{"formula": "HfTiGe2Si2", "sg": "F222", "case": "Sn substituting for Si, 12.5% Sn", "xc": "GGA-PBE", "mean density of states in a window of roughly ±0.4 eV centred on EF [states/eV per atom]": 0.365}
{"formula": "rock-salt CdO(1 1 0) slab", "case": "11.8 Å film", "xc": "r²SCAN", "remark": "doubtful", "mean density of states in a window of roughly ±0.2 eV centred on EF [states/eV per atom]": 0.074}
{"formula": "3R-MoSe2", "sg": "R3m", "case": "sheet, 1 layer", "xc": "SCAN", "conduction band minimum below the vacuum level [eV]": 4.0}
{"formula": "YSc3In4Al4N12", "sg": "P3m1", "xc": "r²SCAN", "volume [Å^3/atom]": 11}
{"formula": "orthorhombic CsCuCl₂Br(1 0 0) slab", "sg": "Cmcm, #63", "case": "7.2 Å film", "xc": "GGA-PBEsol", "work function Φ [eV]": 5.5}
{"formula": "monoclinic Ga₂Al₂As₃Bi", "sg": "Pm, #6", "xc": "PET-OMat-S (machine-learned potential)", "compression modulus [GPa]": 53}
{"formula": "phenacite-type Ge₃N₄(0001) slab", "case": "7.8 Å film", "xc": "r²SCAN", "specific surface energy [J/m^2]": 2.3}
{"formula": "Pb5S4Se", "sg": "R-3m", "case": "(11-20) surface, 4.3 Å film", "xc": "GGA-PBE", "conduction band minimum below the vacuum level [eV]": 3.1}
{"formula": "cubic ordered Al₀.₇₅Ga₀.₂₅Sb", "sg": "P-43m, #215", "xc": "revPBE", "volume [Å^3/atom]": 31}
{"formula": "rock-salt RbH(1 1 0) slab", "sg": "Fm-3m, #225", "case": "8.4 Å film", "xc": "GGA-PBEsol", "ionization energy [eV]": 3.2}
{"formula": "HfTiGe2", "sg": "Amm2", "case": "(010) surface, 7.6 Å film", "xc": "GGA-PBEsol", "specific surface energy [J/m^2]": 1.8}
{"formula": "tetragonal LaPd₂Sb₂", "sg": "P4/nmm, #129", "xc": "GGA-PBEsol", "mean density of states in a window of roughly ±0.2 eV centred on EF [states/eV per atom]": 0.363}
{"formula": "rhombohedral BiSb₃Se₆", "sg": "R3m, #160", "case": "phosphorus incorporated on the selenium sublattice (PSe) (site 3 of 6), 4.17% P", "xc": "PBE+D3(BJ)", "unit-cell parameter a [Å]": 4.029, "lattice constant c [Å]": 56.14, "mean distance between the dopant and its 3 nearest neighbours [Å]": 2.720, "change in average atomic volume [%]": -1.511}
{"formula": "orthorhombic Ga₂AlAs₃(0 1 0) slab", "sg": "Imm2, #44", "case": "18.1 Å film", "xc": "PBE0@PBE", "calculated minimum direct band gap [eV]": 2.580}
{"formula": "Sc4InN5", "sg": "R-3m", "xc": "PET-OMat-S (machine-learned potential)", "shear modulus (VRH average) [GPa]": 124.4, "Hill-averaged Young's modulus [GPa]": 305.3, "C11 [GPa]": 376.7, "C12 [GPa]": 100.3, "C13 [GPa]": 88.23, "C33 [GPa]": 371.9}
{"formula": "NbWTe4", "sg": "Cm", "xc": "rev-vdW-DF2", "remark": "doubtful: it includes the strain energy of another functional's geometry", "ΔEf [eV atom⁻¹]": -0.1}
{"formula": "tetragonal YScInN₃(1 1 0) slab", "sg": "I4mm, #107", "case": "9.5 Å film", "xc": "GGA-PBE", "specific surface energy [J/m^2]": 0.8}
{"formula": "monoclinic AgAlTe₂", "sg": "Pm, #6", "case": "cadmium incorporated on the silver sublattice (CdAg) (site 3 of 4), 25% Cd", "xc": "GGA-PBEsol", "mean density of states in a window of roughly ±0.4 eV centred on EF [states/eV per atom]": 0.468}
{"formula": "Sc2InGaO6", "sg": "P-3m1", "case": "neutral O vacancy (next to 3 Ga and 1 Sc), 30-atom cell", "xc": "HSE", "calculated largest gap near EF [eV]": 2.398, "calculated E_gap (HOMO-LUMO) [eV]": 2.398}
{"formula": "hexagonal PbZnTe₂", "sg": "P6₃mc, #186", "case": "2D slab, 1 layer", "xc": "DFT-LDA", "remark": "doubtful", "conduction band minimum below the vacuum level [eV]": 4.1}
{"formula": "tetragonal GeAs(1 0 0) slab", "case": "16.8 Å film", "xc": "GGA-PBE", "remark": "doubtful", "mean density of states in a window of roughly ±0.2 eV centred on EF [states/eV per atom]": 0.386}
{"formula": "trigonal MoSSe", "sg": "P3m1, #156", "case": "neutral selenium vacancy (VSe) (site 2 of 4), 36-atom cell", "expt.": "MoSSe (P3m1): band gap 1.96 eV (film, 1 layer, 13 K, scanning tunnelling spectroscopy)", "xc": "LAK", "calculated largest gap near EF [eV]": 0.428, "calculated E_gap (HOMO-LUMO) [eV]": 0.428}
{"formula": "tetragonal ordered Na₂Se₀.₅S₀.₅", "sg": "P4/mmm, #123", "xc": "WC", "remark": "doubtful: it includes the strain energy of another functional's geometry", "enthalpy of mixing ΔH_mix from the Fm-3m end members Na₂S and Na₂Se [meV atom⁻¹]": 4.09}
{"formula": "trigonal Mg₃STe₂(11-20) slab", "sg": "P3m1, #156", "case": "8.7 Å film", "xc": "GGA-PBEsol", "ionization energy [eV]": 5.8}